With HSEsol, we obtain for epsilon-InSe (P-6m2, #187) (at 2 GPa) a computed bandgap energy of 1.07 eV. As measured, InSe (P-6m2) at ambient pressure has a band gap of 1.31 eV (4 K, near-band-edge photoluminescence peak).